First-principles data

crystal  space group  system  functional  remark  result  experiment
Ag3CuCl2Br2  R-3m  -  DFT-PBE  -  energy of formation -0.35 eV per atom  -
PbAlAsSe  P4/mmm  on the lattice of SnAlAsSe  DFT (LDA)  -  theoretical band gap 0.00 eV  -
Cr2AgTe4  Fd-3m  -  DFT-PBEsol  -  lattice constant a 11.28 Å; density 6.690 g/cm³; mean distance to the nearest neighbour 2.683 Å  a = 11.371 Å (diffraction)
SnGeO4  Cmmm  -  PBE+D3  -  theoretical smallest direct gap 0.406 eV  -
InSc2AlN4  P-4m2  -  DFT-PBEsol  -  theoretical smallest direct gap 1.767 eV  -
SnCdSeTe  P4/mmm  -  DFT-PBE  -  volume 28.2 Å³ per atom  -
β-gallium(II) selenide  P6_3/mmc  +2.4% biaxial strain in the (0001) plane  PBE+D3(BJ)  -  mean electron mass 0.07 electron masses  unstrained GaSe (hexagonal, P63/mmc): electron mass 0.5 m_e (in the basal plane)
MgZnGe2O6  R3  -2.4% uniaxial strain along [11-20]  DFT-PBEsol  -  lattice constant c 13.91 Å; density 5.605 g/cm³; mean distance to the nearest neighbour 1.897 Å; shortest distance from Ge to its first shell of neighbours 1.858 Å; longest distance from Ge to its first shell of neighbours 1.974 Å; mean transverse strain 0.749 %  -
trigonal Se  P3221  +2.4% biaxial strain in the (0001) plane, other dimensions held  PBE+D3(BJ)  without LO-TO splitting  top optical phonon 205 cm⁻¹  unstrained Se (trigonal, P3121): highest zone-centre phonon 233 cm⁻¹ (vibrational spectroscopy)
Sn3C3Si2  P3m1  -  PET-MAD-S 1.6 (machine-learned potential)  -  shear modulus (Hill average) 59.65 GPa; Young's modulus (Hill average) 152.7 GPa; elastic constant C11 174.2 GPa; elastic constant C12 64.94 GPa; elastic constant C13 82.29 GPa; elastic constant C33 255.7 GPa  -
A-type lutetium(III) oxide  -  on the lattice of Y2O3  hybrid DFT (HSE06)  -  theoretical smallest direct gap 5.355 eV  unstrained Lu2O3 (Ia-3): band gap 5.5 eV (optical edge)
Th2AsO2I  P4mm  -  MACE-MPA-0 (machine-learned potential)  -  volume 21.1 Å³ per atom  -
Zn2SSe  R3m  -  CHGNet 0.3.0+D3(BJ) (machine-learned potential)  -  elastic constant C44 12.55 GPa; Poisson's ratio (Hill average) 0.418; longitudinal speed of sound in a polycrystal 4.684 km/s; transverse speed of sound in a polycrystal 1.760 km/s; elastic Debye temperature 215.3 K  -
ZrHf3Si4  Pm  at 2 GPa  DFT-PBE  -  density of states within about 0.2 eV of the Fermi level 0.226 states/eV per atom  -
NaCrSe2  R-3m  -  DFT (r2SCAN)  -  volume 20.6 Å³ per atom  volume 20.34 Å³/atom (4 K, diffraction)
Al4PBi2Sb  Pmm2  -  DFT-PBEsol  -  lowest optical phonon at the zone centre (negative if imaginary) 36.11 cm⁻¹  -
NbWS4  P-6m2  +4.5% biaxial strain in the (0001) plane  vdW-DF2  without LO-TO splitting  top optical phonon 376 cm⁻¹  -
wurtzite lithium bromide  -  -  DFT-PBE  -  density 2.814 g/cm³; mean distance to the nearest neighbour 2.552 Å; lattice constant a 4.191 Å; lattice constant c 6.739 Å; mean distance from the Br site to its 4 nearest neighbours 2.553 Å  LiBr (Fm-3m): density 3.464 g/cm³ (298 K)
Ca3SiO  Imma  +1% biaxial strain in the (001) plane  DFT-PBE  -  lattice constant a 6.740 Å; lattice constant b 9.537 Å; lattice constant c 6.674 Å; density 2.544 g/cm³; mean distance to the nearest neighbour 2.522 Å; shortest distance from Ca to its first shell of neighbours 2.382 Å  Ca3SiO (Imma): a = 6.668, b = 9.43, c = 6.668 Å (single crystal, 295 K, single-crystal XRD, on the paper's own axes)
ScYAl2O6  P-3m1  at 5 GPa  DFT-PBE  -  hole mass (harmonic mean over directions) 1.182 m_e  -
ZrNbN2  P-6  -  SevenNet-l3i5 (machine-learned potential)  -  elastic constant C44 112.0 GPa; Poisson's ratio (Hill average) 0.320; longitudinal speed of sound in a polycrystal 7.500 km/s; transverse speed of sound in a polycrystal 3.860 km/s; elastic Debye temperature 555.4 K  -
GaAlPSb  Cm  -  PET-MAD-S 1.6 (machine-learned potential)  -  energy of formation -0.37 eV per atom  -
zirconium titanate  P2_1  -3% uniaxial strain along [010]  DFT (LDA)  -  theoretical band gap 2.61 eV  unstrained ZrTiO4 (alloy, Pbcn): band gap 3.65 eV (diffuse reflectance at room temperature)
SnZnTe2  -  two-dimensional (2D) nanosheet, -1.5% biaxial strain in its plane  LAK  doubtful  electron affinity 4.57 eV  -
AuCrTe2  P-3m1  -  DFT (LDA)  doubtful: it includes the strain energy of another functional's geometry  energy of formation 0.13 eV per atom  -
TiNbGe4  F222  at 5 GPa  DFT-PBE  -  density of states within about 0.2 eV of the Fermi level 0.339 states/eV per atom  -
AuAg5Cl6  R3  -  DFT-PBE  -  energy of formation -0.37 eV per atom  -
alpha-silicon nitride  -  +3% biaxial strain in the (0001) plane  GFN1-xTB (tight binding)  -  mean electron mass 0.80 electron masses  Si3N4 (amorphous): electron mass 0.5 m_e (film, approximate value)
HfZrCl8  P2  -  DFT (r2SCAN)  doubtful  hole mass (harmonic mean over directions) 1.984 m_e  -
GeBi2STe3  R3m  -  DFT (LDA)  -  bulk modulus 45 GPa  -
cuprokalininite (copper thiochromite)  -  -  DFT-PBE  -  volume 17.0 Å³ per atom  volume 16.88 Å³/atom (diffraction)
MnVAsSb  P3m1  -  WC  -  density of states within about 0.2 eV of the Fermi level 0.763 states/eV per atom; mean Fermi velocity 2.142 10⁵ m/s; spin polarisation near the Fermi level -11.49 %; largest spin moment on one atom 2.608 μB  -